First-principles data

Calculations on ZnAlAsO (Pca21) with HSE06 yield a formation energy from the elements of -1.09 eV/atom.
Calculations on rutile SnO2 (P42/mnm) (+3.6% biaxial strain in the (110) plane) with PBEsol yield a volume of 13.0 Å^3/atom. In the lab, unstrained SnO2 (P42/mnm) shows a volume of 11.92 Å³/atom (diffraction).